formula, space group, case, functional, remark, result, expt.
Ni2AgAl3, P3m1, "Co substituting for Ni (6-fold site), 1 in 8", optB88-vdW, -, electronic DOS in a window of about ±0.4 eV centered on the Fermi energy 0.528 states/eV per atom, -
Mn2AlSi, I4/mmm, "(100) surface, 3.7 Å film", SOGGA, doubtful: it includes the strain energy of another functional's geometry, surface energy γ 2.18 J/m2, -
NaAuO₂ (sodium aurate), "Cmcm, orthorhombic", -, DFT-HSE06, -, theoretical widest DOS gap near the Fermi level E_F 2.806 eV; theoretical gap between the highest occupied and lowest unoccupied levels 2.806 eV, -
Mg₂Pd₄Pt₂B, "I4/mmm, tetragonal", -, DFT-r2SCAN, -, electronic DOS in a window of about ±0.4 eV centered on the Fermi energy 0.468 states/eV per atom; ΔH_mix relative to Mg₂Pt₆B (Fm-3m) and Mg₂Pd₆B (Fm-3m) -17.75 meV per atom, -
Rb₅Co₂O₄, "P-1, triclinic", -, GAM, -, largest on-site spin moment 2.315 μB, -
In₆PAs₄Sb, "P3m1, trigonal", "neutral In-site vacancy (site 5 of 6), 36-atom cell", DFT-HSE06, doubtful, net spin magnetization integrated over the cell 0.000 μB; largest on-site spin moment 0.001 μB, -
In₅GaP₃Sb₃, "P3m1, trigonal", "Sb-site Sn (site 1 of 3), 1 in 9", DFT-r2SCAN, -, substitutional energy 0.87 eV, -
PbBrI, Pnma, -, DFT-HSE06, -, theoretical widest DOS gap near the Fermi level E_F 3.558 eV; theoretical gap between the highest occupied and lowest unoccupied levels 3.558 eV, -
Pb4SnS3Se2, Cm, -, DFT-PBEsol, without LO-TO splitting, maximum zone-center phonon frequency (no LO-TO splitting) 204 cm-1, -
Zn5S2Se3, Cm, "Fe substituting for Zn (site 3 of 3), 1 in 15", DD-RSH-CAM, -, theoretical widest DOS gap near the Fermi level E_F 3.173 eV; theoretical gap between the highest occupied and lowest unoccupied levels 3.173 eV; net spin magnetization integrated over the cell 4 μB; largest on-site spin moment 3.686 μB, "ZnS0.4Se0.6 (alloy, F-43m): band gap = 2.83 eV (film, optical transmittance)"
IrPd2Sn4, R-3m, "(10-11) surface, 10.8 Å film", DFT-HSE06, -, theoretical electronic band gap 0.00 eV, -
InAl₃N₄, "Cmmm, orthorhombic", "neutral N-site vacancy (next to 4 Al and 2 In), 32-atom cell", LAK, -, theoretical widest DOS gap near the Fermi level E_F 2.840 eV; theoretical gap between the highest occupied and lowest unoccupied levels 0.000 eV, -